We ran DFT (PBEsol) on PbMgSSe (Pmm2) and found that its volume is 30.0 Å³/atom. We ran GFN1-xTB (tight binding) on Mo3TiSe8 (Pmm2) and found that its density of states within about 0.4 eV of the Fermi level is 0.455 states/eV per atom. When GeSi₂N₄ (P2₁/m, #11) (biaxial ε_∥ = +2%, (001) plane) is calculated with GFN1-xTB (tight binding), the calculated band gap is 3.46 eV. When Li₂NaF₃ (Immm, #71) is calculated with DFT (PBE), the energy of formation is -2.82 eV/atom. We ran DFT (PBE) on Sr3V2O8 (R-3m) and found that its calculated band gap is 3.68 eV. In the lab, it shows an optical gap of 3.75 eV (powder, diffuse reflectance edge). We ran PBEsol+D3(BJ) on ordered InP₀.₆As₀.₄ (R3m, #160) and found that its calculated smallest direct gap is 0.285 eV. When InP0.6As0.4 (alloy, F-43m) is measured, the band gap is 0.93 eV (film, 4 K, photoluminescence). When a nanosheet of ordered GeS₀.₅Se₀.₅ (-1% equibiaxial in-plane strain) is calculated with DFT (PBEsol), the ionization energy is 4.24 eV. When RuTiO₃ (R3c, #161) (under an applied pressure of 10 GPa) is calculated with DFT (r2SCAN), the volume is 9.9 Å³/atom. When MoW₂NbS₈ (P3m1, #156) (biaxial ε_∥ = -0.5%, (0001) plane) is calculated with r²SCAN+D3(BJ), the volume is 18.1 Å³/atom. When PtTa₃Si₄ (Pm, #6) (biaxial ε_∥ = -1%, (001) plane) is calculated with DFT (PBEsol), the volume is 15.0 Å³/atom. When NbTaN (P3m1, #156) is calculated with PET-OMAD-S (machine-learned potential), the shear modulus (Hill average) is 87.17 GPa, the Young's modulus (Hill average) is 233.9 GPa, the elastic constant C11 is 382.2 GPa, the elastic constant C12 is 152.2 GPa, the elastic constant C13 is 190.7 GPa and the elastic constant C33 is 392.6 GPa. We ran HSE06@PBE on a nanosheet of Ge₂Bi₃SbTe₈ and found that its ionization energy is 5.22 eV. We ran DFT (PBEsol) on NaLi3Se2 (Cmme) and found that its energy of formation is -0.91 eV/atom. We ran DFT (PBEsol) on HfSiC₂ (R3m, #160) (biaxial ε_∥ = -1.5%, (0001) plane) and found that its calculated band gap is 0.78 eV. We ran HSE06@PBE on BiNaS₂ (I4₁/amd, #141) (under uniaxial strain of +2.4% in the [100] direction) and found that its calculated band gap is 0.97 eV. As measured, BiNaS2 (alloy, Fm-3m) has a band gap of 1.4 eV (nanostructure, optical absorption). When Ga₂InScN₄ (Pm, #6) (under uniaxial strain of +3% in the [100] direction) is calculated with DFT (PBE), the energy relative to the unstrained cell is 6.685 meV/atom and the uniaxial stress, positive in tension is 5.423 GPa. When SnGe3Si2N8 (Pm) (+0.8% uniaxial strain along [100]) is calculated with HSE06@PBE, the calculated band gap is 3.60 eV. When Co₇Hf₄Ge₆ (Im-3m, #229) (biaxial ε_∥ = -4.5%, (001) plane) is calculated with PET-MAD-S 1.6 (machine-learned potential), the energy relative to the unstrained cell is 64.96 meV/atom and the mean in-plane stress, positive in tension is -18.10 GPa. When Rb2TaNbO6 (Pm) is calculated with MACE-MPA-0 (machine-learned potential) (remark: doubtful: it relaxed to a cell whose proportions differ from the given one's by over 8%; without LO-TO splitting), the top optical phonon is 840 cm-1. When Sn₃Ge₂SiN₈ (C2/m, #12) is calculated with DFT (PBEsol), the volume is 11.3 Å³/atom. We ran MS2 on Al₅InAs₆ (P3m1, #156) (+2.4% [1-100]/[11-20] shear strain) and found that its mean electron mass is 0.34 m_e. When Nb2HfSi6 (C222) is calculated with DFT (PBEsol), the density is 6.637 g/cm³, the mean distance to the nearest neighbour is 2.589 Å, the lattice constant a is 4.830 Å, the lattice constant b is 8.314 Å, the lattice constant c is 6.640 Å and the mean distance from the Hf site to its 10 nearest neighbours is 2.730 Å. We ran DFT (r2SCAN) on Mn₂Na₄O₅ (Fddd, #70) and found that its largest spin moment on one atom is 3.580 μB. When W3SnS7Se (P3m1) is calculated with DFT (LDA), the density of states within about 0.4 eV of the Fermi level is 0.092 states/eV per atom. When Zn4S3Te (P3m1) is calculated with PET-MAD-S 1.6 (machine-learned potential) (remark: without LO-TO splitting), the top optical phonon is 331 cm-1. When CdRbClI₂ (P4/mmm, #123) (under an applied pressure of 4 GPa) is calculated with MACE-MPA-0+D3(BJ) (machine-learned potential), the volume is 32.6 Å³/atom. We ran DFT (PBEsol) on CsAuSe (Cmcm) (+0.75% biaxial strain in the (001) plane) and found that its lattice constant a is 7.193 Å, its lattice constant b is 8.678 Å, its lattice constant c is 6.861 Å, its density is 6.341 g/cm³, its mean distance to the nearest neighbour is 2.818 Å and its shortest distance from Se to its first shell of neighbours is 2.423 Å. Experimentally, CsAuSe (Cmcm) has a = 7.165, b = 8.625, c = 6.862 Å (diffraction, on the paper's own axes). When ZrTiO4 (R-3m) is calculated with DFT (PBEsol), the lattice constant a is 3.514 Å, the lattice constant c is 16.79 Å, the density is 5.635 g/cm³, the mean distance to the nearest neighbour is 2.087 Å, the shortest distance from Zr to its first shell of neighbours is 2.166 Å and the longest distance from Zr to its first shell of neighbours is 2.185 Å. As measured, ZrTiO4 (orthorhombic, Pbcn) has a density of 5.15 g/cm³ (theoretical density from unit cell). We ran DFT (PBEsol) on PbCdAg₂ (F-43m, #216) and found that its density of states within about 0.2 eV of the Fermi level is 0.346 states/eV per atom and its mean Fermi velocity is 10.76 10⁵ m/s. We ran DFT (r2SCAN) on a nanosheet of SnO (uniaxially strained by +4.8% along a shortest lattice vector, transverse dimensions unchanged) and found that its mean electron mass is 0.44 m_e. We ran PBE+D3(BJ) on TiSSe (P3m1, #156) and found that its density is 4.541 g/cm³, its mean distance to the nearest neighbour is 2.449 Å, its lattice constant a is 3.417 Å, its lattice constant c is 5.745 Å and its mean distance from the Ti site to its 6 nearest neighbours is 2.476 Å. We ran MACE-MPA-0 (machine-learned potential) on ZnHgSeTe (R3m, #160) and found that its lowest optical phonon at the zone centre (negative if imaginary) is 32.46 cm⁻¹.